Calculated properties

With MACE-MPA-0 (machine-learned potential), we obtain for Al3 As5 Ga3 Sb1 [P3m1, trigonal] an elastic constant C44 of 25.30 GPa, a Poisson's ratio (Voigt–Reuss–Hill average) of 0.303 and a Vickers hardness HV from an empirical formula of 4.568 GPa.
Calculations on Co3 Ge1 Si2 Ti3 [P-62m, hexagonal] with PET-OMat-S (machine-learned potential) yield an elastic constant C44 of 110.5 GPa, a Poisson's ratio (Voigt–Reuss–Hill average) of 0.283, a polycrystalline longitudinal elastic wave velocity vl of 6.776 km s⁻¹, a polycrystalline shear wave velocity of 3.727 km s⁻¹ and a Debye temperature from elastic constants of 522.2 K.
Calculations on silver indium ditelluride (AgInTe2) [I-42d, tetragonal] with PBEsol yield an elastic constant C44 of 20.23 GPa, a Poisson's ratio (Voigt–Reuss–Hill average) of 0.353, a polycrystalline longitudinal elastic wave velocity vl of 3.259 km s⁻¹, a polycrystalline shear wave velocity of 1.551 km s⁻¹ and a Debye temperature from elastic constants of 162.0 K. Experimentally, it has a longitudinal speed of sound of 3.159 km/s (diamond-like, ceramic, ultrasonic resonance interference), a transverse speed of sound of 1.504 km/s (polycrystal, 295 K, ultrasonic pulse-echo) and a Debye temperature of 155.9 K (extrapolated to 0 K).
With PET-OMat-S (machine-learned potential), we obtain for Y2Sc5N7 [R-3m] an elastic constant C44 of 134.1 GPa and a Poisson's ratio (Voigt–Reuss–Hill average) of 0.197.
With PET-OMat-S+D3(BJ) (machine-learned potential), we obtain for Cl2 Cu1 Na1 [P3m1, trigonal] an elastic constant C44 of 1.84 GPa.
With PET-OMat-S (machine-learned potential), we obtain for Fe2 Ni1 Pt1 [P4/mmm, tetragonal] an elastic constant C44 of 117.7 GPa and a Poisson's ratio (Voigt–Reuss–Hill average) of 0.279.
Calculations on Ag2 Al1 Ga1 O4 [P-3m1, trigonal] with SevenNet-l3i5 (machine-learned potential) yield an elastic constant C44 of 15.86 GPa and a Poisson's ratio (Voigt–Reuss–Hill average) of 0.350.
With MACE-MPA-0 (machine-learned potential), we obtain for ordered Cd0.8Hg0.2Te [R3m, rhombohedral] an elastic constant C44 of 10.49 GPa.
With PET-OMat-S+D3(BJ) (machine-learned potential), we obtain for N2 Sc1 Y1 [P4/mmm, tetragonal] an elastic constant C44 of 137.2 GPa.
With PET-OMat-S (machine-learned potential), we obtain for ordered In0.8Ga0.2P [R3m, rhombohedral] an elastic constant C44 of 29.49 GPa, a Poisson's ratio (Voigt–Reuss–Hill average) of 0.268, a Vickers hardness HV from an empirical formula of 4.981 GPa, a polycrystalline longitudinal elastic wave velocity vl of 4.822 km s⁻¹, a polycrystalline shear wave velocity of 2.713 km s⁻¹ and a Debye temperature from elastic constants of 306.0 K.
Calculations on Cd2 Hg1 Se1 Te2 [P3m1, trigonal] with PBEsol (remark: doubtful) yield an elastic constant C44 of 12.57 GPa, a Poisson's ratio (Voigt–Reuss–Hill average) of 0.362, a polycrystalline longitudinal elastic wave velocity vl of 3.080 km s⁻¹, a polycrystalline shear wave velocity of 1.431 km s⁻¹ and a Debye temperature from elastic constants of 150.5 K.
Calculations on Ag1 Cd1 Li2 [F-43m, cubic] with PBEsol yield an elastic constant C44 of 32.18 GPa and a Poisson's ratio (Voigt–Reuss–Hill average) of 0.379.
With PBEsol, we obtain for As2 Cd1 Sr1 Zn1 [P3m1, trigonal] an elastic constant C44 of 17.06 GPa.
With PET-OMat-S (machine-learned potential), we obtain for As1 Cd2 I1 [R3m, rhombohedral] an elastic constant C44 of 2.61 GPa, a Poisson's ratio (Voigt–Reuss–Hill average) of 0.318, a polycrystalline longitudinal elastic wave velocity vl of 2.310 km s⁻¹, a polycrystalline shear wave velocity of 1.193 km s⁻¹ and a Debye temperature from elastic constants of 120.7 K.
With PBEsol, we obtain for As1 Na1 Zn1 [P4/nmm, tetragonal] an elastic constant C44 of 21.47 GPa, a Poisson's ratio (Voigt–Reuss–Hill average) of 0.264, a polycrystalline longitudinal elastic wave velocity vl of 4.027 km s⁻¹, a polycrystalline shear wave velocity of 2.279 km s⁻¹ and a Debye temperature from elastic constants of 278.3 K.
Calculations on Al3 O6 Sc1 [R3, rhombohedral] with PBEsol yield an elastic constant C44 of 116.6 GPa, a maximum zone-centre vibrational frequency of the computational cell of 707.8 cm^-1, a Poisson's ratio (Voigt–Reuss–Hill average) of 0.268, a polycrystalline longitudinal elastic wave velocity vl of 9.730 km s⁻¹, a polycrystalline shear wave velocity of 5.476 km s⁻¹ and a Debye temperature from elastic constants of 864.7 K.
Calculations on NbSi3C4 [R3m] with PET-MAD-S 1.6 (machine-learned potential) yield an elastic constant C44 of 87.91 GPa, a Poisson's ratio (Voigt–Reuss–Hill average) of 0.241, a polycrystalline longitudinal elastic wave velocity vl of 9.483 km s⁻¹, a polycrystalline shear wave velocity of 5.537 km s⁻¹ and a Debye temperature from elastic constants of 815.8 K.
Calculations on Al1 Ga1 In2 Sb4 [P3m1, trigonal] with MACE-MPA-0 (machine-learned potential) yield an elastic constant C44 of 18.82 GPa, a Poisson's ratio (Voigt–Reuss–Hill average) of 0.294, a Vickers hardness HV from an empirical formula of 3.168 GPa, a polycrystalline longitudinal elastic wave velocity vl of 3.744 km s⁻¹, a polycrystalline shear wave velocity of 2.022 km s⁻¹ and a Debye temperature from elastic constants of 209.7 K.
Calculations on S1 Sb2 Se1 Te1 [R3m, rhombohedral] with PET-MAD-S 1.6+D3(BJ) (machine-learned potential) yield an elastic constant C44 of 21.22 GPa and a Poisson's ratio (Voigt–Reuss–Hill average) of 0.274.
With PBEsol, we obtain for molybdic anhydride (MoO3) [P4/nmm, tetragonal] (remark: doubtful) an elastic constant C44 of 46.43 GPa, a Poisson's ratio (Voigt–Reuss–Hill average) of 0.245, a polycrystalline longitudinal elastic wave velocity vl of 7.413 km s⁻¹, a polycrystalline shear wave velocity of 4.305 km s⁻¹ and a Debye temperature from elastic constants of 589.5 K. When MoO3 (Pnma) is measured, the Debye temperature is 340 K (calorimetric, specific heat).
With MACE-MPA-0 (machine-learned potential), we obtain for Co1 Ge2 Mn1 [P6/mmm, hexagonal] an elastic constant C44 of 71.74 GPa, a Poisson's ratio (Voigt–Reuss–Hill average) of 0.256, a polycrystalline longitudinal elastic wave velocity vl of 5.616 km s⁻¹, a polycrystalline shear wave velocity of 3.215 km s⁻¹ and a Debye temperature from elastic constants of 437.3 K.
With rev-vdW-DF2, we obtain for In2TeSe [P63mc] an elastic constant C44 of 7.50 GPa and a Poisson's ratio (Voigt–Reuss–Hill average) of 0.275.
Calculations on Sn3Ge3Si4 [R3m] with PET-OMAD-S (machine-learned potential) yield an elastic constant C44 of 24.60 GPa, a Poisson's ratio (Voigt–Reuss–Hill average) of 0.292 and a Vickers hardness HV from an empirical formula of 4.474 GPa.
With r2SCAN, we obtain for Al1 In1 Se4 Zn1 [I-4, tetragonal] an elastic constant C44 of 28.96 GPa, a maximum zone-centre vibrational frequency of the computational cell of 361.9 cm^-1, an alloy formation enthalpy from the I-4 parent compounds ZnIn2Se4 and ZnAl2Se4 of 2.620 meV/atom, a Poisson's ratio (Voigt–Reuss–Hill average) of 0.263, a polycrystalline longitudinal elastic wave velocity vl of 3.821 km s⁻¹ and a polycrystalline shear wave velocity of 2.167 km s⁻¹.